Calculated properties

NbAs(110) surface [I41md] (4.9-Å-thick slab) was studied in PBEsol, where its vacuum work function equals 4.71 eV.
Within PBE, ordered Na0.5Li0.5Se0.25S0.75 [P3m1] is found to have a volume per atom of 20.5 Å^3/atom.
Within PBE, β-quartz GeO2 is found to have a calculated band-gap energy of 3.24 eV. In the lab, GeO2 (rutile, P42/mnm) shows a band gap of 4.68 eV (10 K, optical absorption).
Within PBE, ordered AlP0.5As0.5(100) surface [P-4m2] (17.9-Å-thick slab) is found to have an ionisation energy of 5.44 eV.
CoFe(110) surface [Pm-3m] (7.9-Å-thick slab) was studied in PBEsol, where its magnetic moment per atom equals 2.21 μB per atom.
Within PET-OMat-S (machine-learned potential), CuPt-ordered In0.5Ga0.5As [R3m] is found to have a volume per atom of 26.8 Å^3/atom.
Within HSE06, ordered Mg0.2Zn0.4Cd0.4O [Cm] is found to have a calculated band-gap energy of 1.99 eV.
Within MACE-MPA-0 (machine-learned potential), VTiCN(11-20) surface [R3m] (8.8-Å-thick slab) is found to have a surface energy σ of 2.44 J/m^2.
Within PBE, the V_Y⁰ defect (site 1 of 2) in Sc2Y3AlN6 [P2/m] (24 atoms/cell) is found to have a highest spin moment of any atom of 0.118 μB.
The Nb_Ti defect in Hf2TiSe6 [P-3m1] (site fraction 1/4) was studied in PBE+D3(BJ), where its density of states N(E) averaged over approximately E_F ± 0.4 eV equals 0.243 states/eV per atom.
The C_B defect in Zr2FeB2 [P4/mbm] (with 25% carbon) was studied in PBE, where its density of states N(E) averaged over approximately E_F ± 0.4 eV equals 0.492 states/eV per atom, its degree of spin polarisation around E_F equals 32.99 %, its net spin magnetic moment per cell equals 1.188 μB and its highest spin moment of any atom equals 0.840 μB.
The As_Se defect (next to 3 Bi) in MnBi2Se2Te2 [P1] (site fraction 1/8) was studied in SevenNet-0+D3(BJ) (machine-learned potential), where its energy of substitution equals 0.91 eV.
Sr2CuO2Br2 [I4/mmm] was studied in LDA (remark: doubtful: it relaxed to a cell whose proportions differ from the given one's by over 8%), where its density of states N(E) averaged over approximately E_F ± 0.2 eV equals 0.139 states/eV per atom.
Within WC, CaSb2(010) surface [P21/m] (6.4-Å-thick slab) (remark: doubtful) is found to have a vacuum work function of 3.88 eV.
MgZnO2 [Cmmm] was studied in r²SCAN, where its volume per atom equals 12.3 Å^3/atom.
Within HSE06@PBE, a two-dimensional (2D) nanosheet of AlOCl [Pmmn] (3 ML) is found to have an EA of 1.41 eV.
Ti2NbAl9 [C2/m] was studied in optB88-vdW, where its density of states N(E) averaged over approximately E_F ± 0.4 eV equals 0.365 states/eV per atom.
Within MACE-MPA-0 (machine-learned potential), SnSi2O6 [C222] is found to have a volume per atom of 16.5 Å^3/atom.
In2GaAlO6 [Cm] was studied in LAK (remark: doubtful: it includes the strain energy of another functional's geometry), where its formation energy per atom equals -2.26 eV/atom.
The (10-10) surface of CsCdBr3 [P63/mmc] (19.8 Å film) was studied in PBEsol, where its surface energy σ equals 0.08 J/m^2.
Within PBEsol, Ti3O2 [R-3c] (remark: doubtful) is found to have a density of states N(E) averaged over approximately E_F ± 0.2 eV of 0.317 states/eV per atom.
Within PBE, β-LiPb [Pm-3m] is found to have a volume per atom of 22.6 Å^3/atom. Experimentally, it has a volume of 21.84 Å³/atom (diffraction).
Within r²SCAN, the Y_Sr defect in SrCu4As2 [R-3m] (site fraction 1/4) is found to have a length of lattice vector a of 4.144 Å, a length of lattice vector c of 23.23 Å, an average distance from the dopant site to its 14 nearest neighbors of 3.241 Å and a change in average atomic volume of -2.476 %.
Within r²SCAN+rVV10, ordered W0.5Mo0.5Si [P-3m1] is found to have a density of states N(E) averaged over approximately E_F ± 0.2 eV of 0.444 states/eV per atom and an average Fermi velocity of 3.410 10⁵ m/s.
A (001) thin film of ordered Hf0.5Zr0.5O2 (~8 Å thick ({101} of the parent tetragonal lattice), outermost O replaced by Se) was studied in PBEsol, where its mean nearest-neighbour (NN) spacing equals 2.192 Å, its thickness excluding van der Waals radii equals 8.163 Å and its distance from a substituent to the closest unsubstituted atom of the slab equals 2.713 Å.
ZrGe2SiO8 [Pmmm] was studied in SevenNet-0 (machine-learned potential), where its formation energy per atom equals -2.17 eV/atom.
Within PBEsol, Eu4SeS3 [Pm-3m] (remark: doubtful) is found to have a density of states N(E) averaged over approximately E_F ± 0.4 eV of 0.928 states/eV per atom and a degree of spin polarisation around E_F of 80.88 %.
Within PBEsol, LaNbO4 [P2/c] is found to have a formation energy per atom of -3.26 eV/atom.
Within PBE+D3(BJ), SnTiS4 [P-3m1] is found to have a calculated largest eigenvalue gap in the neighborhood of the Fermi level of 0.251 eV and a calculated HOMO-LUMO energy gap ΔE_HL of 0.251 eV.
Within revPBE, the Pb_Al defect in AlB2 [P6/mmm] (site fraction 1/18) is found to have a density of states N(E) averaged over approximately E_F ± 0.4 eV of 0.115 states/eV per atom.
The V_Hf⁰ defect (site 1 of 2) in GeHf3O8 [P-4m2] (relative to the pure elements, supercell of 24 atoms) was studied in MACE-MPA-0 (machine-learned potential), where its formation energy equals 17.08 eV.
A sheet of ZrSnTi2Se8 was studied in PET-OMAD-S (machine-learned potential), where its mixing energy relative to isostructural ZrTiSe4 and SnTiSe4 sheets equals 16.26 meV/atom.